Simulation summary

PBEsol run on dhcp Co (0001) surface, 4.0 Å thick film finished: density of electronic states g(E) within roughly 0.2 eV on either side of the Fermi level = 0.770 states/eV per atom, spin polarization ratio near the Fermi energy = -59.34 %, max. atomic spin moment m_s = 1.757 Bohr magnetons
WC run on Al₂NP (space group R3̄m) finished: density of electronic states g(E) within roughly 0.4 eV on either side of the Fermi level = 0.197 states/eV per atom
r²SCAN+D4 run on rock-salt LaSb (001) surface (space group Fm3̄m), 16.4 Å thick film finished: work function φ = 3.9 eV
PBE run on GaAlN₂ (space group Pmc2₁), neutral vacancy on the Al sublattice (VAl), pure-element reservoirs, 32-atom supercell (remark: doubtful: it includes the strain energy of another functional's geometry) finished: defect formation energy = 9.1 eV
HSE06 run on 3R-MoS₂ (space group R3m), isolated sheet, 3 layers thick finished: calculated minimum direct energy gap = 2.243 eV
PBEsol run on Cd₆S₅Se (space group P3m1), As substitutional on Se (AsSe), site fraction 1/4 (remark: doubtful: the moment doesn't fit the electron count, so bands are partly filled on this k-mesh) finished: net spin magnetization integrated over the cell = 0.556 Bohr magnetons, max. atomic spin moment m_s = 0.145 Bohr magnetons
PBEsol run on willemite-II Si₃N₄, O substitutional on N (ON), site fraction 1/16 (remark: doubtful) finished: net spin magnetization integrated over the cell = 0.168 Bohr magnetons, max. atomic spin moment m_s = 0.008 Bohr magnetons
PBEsol run on MgZn₂O₃ (space group Cmc2₁), neutral vacancy on the Zn sublattice (VZn) (site 1 of 2), supercell of 24 atoms finished: calculated maximum bandgap in the neighbourhood of the Fermi energy = 1.580 eV, calculated HOMO-LUMO energy gap ΔE_HL = 0.000 eV [experimental value: MgZn2O3 (alloy, P63mc): band gap = 3.99 eV (film, optical transmission)]
HSE06 run on Ge (001) surface (space group P4₃2₁2), hydrogen-terminated film, 7.1 Å thick finished: calculated minimum direct energy gap = 2.151 eV
r2SCAN run on AlBN2 (space group R3m), (11-20) surface, 8.5 Å film finished: surface energy σ = 1.3 J m-2
PBE run on half-Heusler YPtSb, neutral native Y interstitial (Yᵢ), supercell of 48 atoms finished: maximum host-atom displacement Δr_max = 0.223 Å
HSE06 run on GaAlInP₃ (112̄0) surface (space group P3m1), 7.9 Å thick film finished: IP = 5.9 eV
PBE+D3(BJ) run on Zr₂S₃Se (space group P3m1), P substitutional on S (PS) (site 2 of 3), site fraction 1/12 finished: energy of substitution = 2.0 eV
r2SCAN run on Pb₃C₂Ge (space group P3m1) finished: atomic volume = 23 Å^3/atom
PBE run on Sc₂InAl₃N₆ (101̄0) surface (space group P31m), 4.9 Å thick film (remark: doubtful: it includes the strain energy of another functional's geometry) finished: surface energy σ = 1.6 J m-2
PBE run on Na₂PdAs₂ (100) surface (space group Cmcm), 6.0 Å thick film finished: IP = 2.5 eV
SevenNet-0 (machine-learned potential) run on YSc4AlInN7 (space group Cm) finished: polycrystalline transverse sound velocity = 4.414 km/s, Θ_D (elastic) = 643.9 K
PBEsol run on Pt2Pb7Sn (space group Cm) finished: density of electronic states g(E) within roughly 0.4 eV on either side of the Fermi level = 0.503 states/eV per atom
PBEsol run on TaWGe₂Si₂ (space group Amm2) finished: density of electronic states g(E) within roughly 0.2 eV on either side of the Fermi level = 0.250 states/eV per atom
PBEsol run on MgZn₅Al₄N₈ (space group C2) finished: electron effective mass m* = 0.26 m₀
r²SCAN+rVV10 run on beta-ZrNI finished: atomic volume = 21 Å^3/atom
PBE run on CdIn (010) surface (space group Cmmm), 18.9 Å thick film finished: calculated E_gap = 0.0 eV
vdW-DF-cx run on CrSeTe (space group P3m1), isolated sheet, 1 monolayer (remark: doubtful: it includes the strain energy of another functional's geometry) finished: formation enthalpy = -0.2 eV atom⁻¹
PBEsol run on NaHfGa₈ (010) surface (space group C2/m), 6.7 Å thick film finished: mean nearest-neighbour (NN) spacing = 2.680 Å, slab thickness between the outermost nuclei = 5.574 Å, minimum interatomic distance = 2.545 Å